Mn2AlB2 MAB phase (Cmmm), +1% uniaxial strain along [100]; PET-OMat-S (machine-learned potential); volume 9.1 Å³ per atom [measured: unstrained Mn2AlB2 (Cmmm): volume 9.35 Å³/atom (diffraction)]
rhombohedral SnMgAs₂ (R3m, rhombohedral), -0.75% [112̄0] uniaxial strain; PET-MAD-S 1.6 (machine-learned potential); volume 27.8 Å³ per atom